## Nb2O2F3 in C2/c
DFT (r2SCAN) results
average linear thermal expansion coefficient at 300 K: 3.1 ×10⁻⁶ K⁻¹
linear thermal expansivity α averaged over the range 300–1000 K: 4.3 ×10⁻⁶ K⁻¹
full-QHA average linear expansion coefficient α at 300 K: 3.1 ×10⁻⁶ K⁻¹
Grüneisen parameter γ at 300 K: 0.36
isochoric temperature derivative of pressure at 300 K: 0.93 MPa/K
ZPE-induced relative change in equilibrium volume: 0.55 % of volume

## Y₅Ge₃ in #193
DFT (r2SCAN) results
average linear thermal expansion coefficient at 300 K: 10.2 ×10⁻⁶ K⁻¹
linear thermal expansivity α averaged over the range 300–1000 K: 10.6 ×10⁻⁶ K⁻¹
full-QHA average linear expansion coefficient α at 300 K: 10.7 ×10⁻⁶ K⁻¹
electronic part of the thermal expansion: 0.1 ×10⁻⁶ K⁻¹
Grüneisen parameter γ at 300 K: 1.38
isochoric temperature derivative of pressure at 300 K: 2.2 MPa/K

## Zn₂SeS in #156
DFT (r2SCAN) results
average linear thermal expansion coefficient at 300 K: 7.7 ×10⁻⁶ K⁻¹
linear thermal expansivity α averaged over the range 300–1000 K: 8.4 ×10⁻⁶ K⁻¹
full-QHA average linear expansion coefficient α at 300 K: 8.0 ×10⁻⁶ K⁻¹
Grüneisen parameter γ at 300 K: 0.89
isochoric temperature derivative of pressure at 300 K: 1.6 MPa/K
ZPE-induced relative change in equilibrium volume: 0.47 % of volume

## Zr3O in R-3c
DFT (r2SCAN) results
average linear thermal expansion coefficient at 300 K: 6.8 ×10⁻⁶ K⁻¹
linear thermal expansivity α averaged over the range 300–1000 K: 7.6 ×10⁻⁶ K⁻¹
full-QHA average linear expansion coefficient α at 300 K: 7.0 ×10⁻⁶ K⁻¹
electronic part of the thermal expansion: 0.1 ×10⁻⁶ K⁻¹
Grüneisen parameter γ at 300 K: 1.35
isochoric temperature derivative of pressure at 300 K: 2.8 MPa/K

## W3MoS8 in P-6m2
r2SCAN+rVV10 results
average linear thermal expansion coefficient at 300 K: 7.0 ×10⁻⁶ K⁻¹
linear thermal expansivity α averaged over the range 300–1000 K: 7.6 ×10⁻⁶ K⁻¹
full-QHA average linear expansion coefficient α at 300 K: 7.3 ×10⁻⁶ K⁻¹
Grüneisen parameter γ at 300 K: 0.43
isochoric temperature derivative of pressure at 300 K: 0.83 MPa/K
ZPE-induced relative change in equilibrium volume: 0.38 % of volume

## CoNi₃Si₈ in #221
DFT (r2SCAN) results
average linear thermal expansion coefficient at 300 K: 9.1 ×10⁻⁶ K⁻¹
linear thermal expansivity α averaged over the range 300–1000 K: 10.4 ×10⁻⁶ K⁻¹
full-QHA average linear expansion coefficient α at 300 K: 9.5 ×10⁻⁶ K⁻¹
electronic part of the thermal expansion: 0.1 ×10⁻⁶ K⁻¹
Grüneisen parameter γ at 300 K: 1.71
isochoric temperature derivative of pressure at 300 K: 4.6 MPa/K

## D019 WCo₃ in #194
DFT (r2SCAN) results
average linear thermal expansion coefficient at 300 K: 8.7 ×10⁻⁶ K⁻¹
linear thermal expansivity α averaged over the range 300–1000 K: 9.3 ×10⁻⁶ K⁻¹
full-QHA average linear expansion coefficient α at 300 K: 9.2 ×10⁻⁶ K⁻¹
Grüneisen parameter γ at 300 K: 1.91
isochoric temperature derivative of pressure at 300 K: 6.4 MPa/K
ZPE-induced relative change in equilibrium volume: 0.44 % of volume

## Mg₃BN₃ in #123
DFT (r2SCAN) results
average linear thermal expansion coefficient at 300 K: 11.5 ×10⁻⁶ K⁻¹
linear thermal expansivity α averaged over the range 300–1000 K: 13.4 ×10⁻⁶ K⁻¹
full-QHA average linear expansion coefficient α at 300 K: 12.2 ×10⁻⁶ K⁻¹
Grüneisen parameter γ at 300 K: 1.52
isochoric temperature derivative of pressure at 300 K: 4.1 MPa/K
ZPE-induced relative change in equilibrium volume: 1.08 % of volume

## Ca₂YW₂O₈(AsO₄) in #88
DFT (r2SCAN) results
average linear thermal expansion coefficient at 300 K: 11.0 ×10⁻⁶ K⁻¹
linear thermal expansivity α averaged over the range 300–1000 K: 12.3 ×10⁻⁶ K⁻¹
full-QHA average linear expansion coefficient α at 300 K: 11.8 ×10⁻⁶ K⁻¹
Grüneisen parameter γ at 300 K: 1.45
isochoric temperature derivative of pressure at 300 K: 3.5 MPa/K
ZPE-induced relative change in equilibrium volume: 0.73 % of volume

## V₅S₈ in #12
DFT (r2SCAN) results
average linear thermal expansion coefficient at 300 K: 10.7 ×10⁻⁶ K⁻¹
linear thermal expansivity α averaged over the range 300–1000 K: 11.7 ×10⁻⁶ K⁻¹
full-QHA average linear expansion coefficient α at 300 K: 11.1 ×10⁻⁶ K⁻¹
Grüneisen parameter γ at 300 K: 1.03
isochoric temperature derivative of pressure at 300 K: 2.2 MPa/K
ZPE-induced relative change in equilibrium volume: 0.65 % of volume

## CoGa₃ in #136
DFT (r2SCAN) results
average linear thermal expansion coefficient at 300 K: 9.7 ×10⁻⁶ K⁻¹
linear thermal expansivity α averaged over the range 300–1000 K: 10.6 ×10⁻⁶ K⁻¹
full-QHA average linear expansion coefficient α at 300 K: 10.3 ×10⁻⁶ K⁻¹
electronic part of the thermal expansion: 0.2 ×10⁻⁶ K⁻¹
Grüneisen parameter γ at 300 K: 1.24
isochoric temperature derivative of pressure at 300 K: 3.2 MPa/K

## Bi₂GeO₅ in #36
DFT (r2SCAN) results
average linear thermal expansion coefficient at 300 K: 10.2 ×10⁻⁶ K⁻¹
linear thermal expansivity α averaged over the range 300–1000 K: 11.1 ×10⁻⁶ K⁻¹
full-QHA average linear expansion coefficient α at 300 K: 11.1 ×10⁻⁶ K⁻¹
Grüneisen parameter γ at 300 K: 0.85
isochoric temperature derivative of pressure at 300 K: 1.9 MPa/K
ZPE-induced relative change in equilibrium volume: 0.53 % of volume

## MgZn7O8 in Cm
DFT (r2SCAN) results
average linear thermal expansion coefficient at 300 K: 4.0 ×10⁻⁶ K⁻¹
linear thermal expansivity α averaged over the range 300–1000 K: 5.6 ×10⁻⁶ K⁻¹
full-QHA average linear expansion coefficient α at 300 K: 4.1 ×10⁻⁶ K⁻¹
Grüneisen parameter γ at 300 K: 0.63
isochoric temperature derivative of pressure at 300 K: 1.7 MPa/K
ZPE-induced relative change in equilibrium volume: 0.73 % of volume

## orthorhombic GeS in Pnma
r2SCAN+rVV10 results
average linear thermal expansion coefficient at 300 K: 11.0 ×10⁻⁶ K⁻¹
linear thermal expansivity α averaged over the range 300–1000 K: 11.2 ×10⁻⁶ K⁻¹
full-QHA average linear expansion coefficient α at 300 K: 11.9 ×10⁻⁶ K⁻¹
Grüneisen parameter γ at 300 K: 0.47
isochoric temperature derivative of pressure at 300 K: 0.86 MPa/K
ZPE-induced relative change in equilibrium volume: 0.24 % of volume

## A15 Nb₃Te
DFT (r2SCAN) results
average linear thermal expansion coefficient at 300 K: 8.3 ×10⁻⁶ K⁻¹
linear thermal expansivity α averaged over the range 300–1000 K: 8.8 ×10⁻⁶ K⁻¹
full-QHA average linear expansion coefficient α at 300 K: 8.7 ×10⁻⁶ K⁻¹
electronic part of the thermal expansion: 0.1 ×10⁻⁶ K⁻¹
Grüneisen parameter γ at 300 K: 2.00
isochoric temperature derivative of pressure at 300 K: 4.3 MPa/K

## SrGd₂O₄ in #62
DFT (r2SCAN) results
average linear thermal expansion coefficient at 300 K: 11.5 ×10⁻⁶ K⁻¹
full-QHA average linear expansion coefficient α at 300 K: 11.9 ×10⁻⁶ K⁻¹
Grüneisen parameter γ at 300 K: 1.49
isochoric temperature derivative of pressure at 300 K: 3.5 MPa/K
ZPE-induced relative change in equilibrium volume: 0.63 % of volume
average atomic volume at 300 K: 15.33 Å³/atom
observed: volume 15.12 Å³/atom (diffraction)

## AgAlTe2 in I-42d
r2SCAN+rVV10 results
average linear thermal expansion coefficient at 300 K: 6.6 ×10⁻⁶ K⁻¹
linear thermal expansivity α averaged over the range 300–1000 K: 7.1 ×10⁻⁶ K⁻¹
full-QHA average linear expansion coefficient α at 300 K: 7.0 ×10⁻⁶ K⁻¹
Grüneisen parameter γ at 300 K: 0.76
isochoric temperature derivative of pressure at 300 K: 0.98 MPa/K
ZPE-induced relative change in equilibrium volume: 0.37 % of volume

## CaMnSi₂O₆ in #15
r2SCAN+U results
average linear thermal expansion coefficient at 300 K: 8.7 ×10⁻⁶ K⁻¹
linear thermal expansivity α averaged over the range 300–1000 K: 10.0 ×10⁻⁶ K⁻¹
full-QHA average linear expansion coefficient α at 300 K: 9.2 ×10⁻⁶ K⁻¹
Grüneisen parameter γ at 300 K: 1.03
isochoric temperature derivative of pressure at 300 K: 2.5 MPa/K
ZPE-induced relative change in equilibrium volume: 0.76 % of volume

## BaAgBi in #194
r2SCAN+rVV10 results
average linear thermal expansion coefficient at 300 K: 14.5 ×10⁻⁶ K⁻¹
linear thermal expansivity α averaged over the range 300–1000 K: 14.7 ×10⁻⁶ K⁻¹
full-QHA average linear expansion coefficient α at 300 K: 15.9 ×10⁻⁶ K⁻¹
Grüneisen parameter γ at 300 K: 1.30
isochoric temperature derivative of pressure at 300 K: 1.6 MPa/K
ZPE-induced relative change in equilibrium volume: 0.28 % of volume

## Cd4TeSe3 in P-43m
r2SCAN+rVV10 results
average linear thermal expansion coefficient at 300 K: 3.7 ×10⁻⁶ K⁻¹
linear thermal expansivity α averaged over the range 300–1000 K: 4.0 ×10⁻⁶ K⁻¹
full-QHA average linear expansion coefficient α at 300 K: 3.8 ×10⁻⁶ K⁻¹
Grüneisen parameter γ at 300 K: 0.41
isochoric temperature derivative of pressure at 300 K: 0.55 MPa/K
ZPE-induced relative change in equilibrium volume: 0.29 % of volume

## ZrTi3N4 in Pm-3m
DFT (r2SCAN) results
average linear thermal expansion coefficient at 300 K: 8.8 ×10⁻⁶ K⁻¹
linear thermal expansivity α averaged over the range 300–1000 K: 10.2 ×10⁻⁶ K⁻¹
full-QHA average linear expansion coefficient α at 300 K: 9.4 ×10⁻⁶ K⁻¹
electronic part of the thermal expansion: 0.1 ×10⁻⁶ K⁻¹
Grüneisen parameter γ at 300 K: 2.27
isochoric temperature derivative of pressure at 300 K: 7.2 MPa/K

## CaCrP2O7 in P-1
r2SCAN+U results
average linear thermal expansion coefficient at 300 K: 9.7 ×10⁻⁶ K⁻¹
linear thermal expansivity α averaged over the range 300–1000 K: 10.9 ×10⁻⁶ K⁻¹
full-QHA average linear expansion coefficient α at 300 K: 10.5 ×10⁻⁶ K⁻¹
Grüneisen parameter γ at 300 K: 0.85
isochoric temperature derivative of pressure at 300 K: 1.9 MPa/K
ZPE-induced relative change in equilibrium volume: 0.76 % of volume

## MgZn₃O₄ in #31
DFT (r2SCAN) results
average linear thermal expansion coefficient at 300 K: 4.4 ×10⁻⁶ K⁻¹
linear thermal expansivity α averaged over the range 300–1000 K: 6.0 ×10⁻⁶ K⁻¹
full-QHA average linear expansion coefficient α at 300 K: 4.4 ×10⁻⁶ K⁻¹
Grüneisen parameter γ at 300 K: 0.66
isochoric temperature derivative of pressure at 300 K: 1.8 MPa/K
ZPE-induced relative change in equilibrium volume: 0.76 % of volume

## orthorhombic MgGeN2 in Pna21
DFT (r2SCAN) results
average linear thermal expansion coefficient at 300 K: 4.5 ×10⁻⁶ K⁻¹
linear thermal expansivity α averaged over the range 300–1000 K: 6.3 ×10⁻⁶ K⁻¹
full-QHA average linear expansion coefficient α at 300 K: 4.6 ×10⁻⁶ K⁻¹
Grüneisen parameter γ at 300 K: 0.89
isochoric temperature derivative of pressure at 300 K: 2.1 MPa/K
ZPE-induced relative change in equilibrium volume: 0.81 % of volume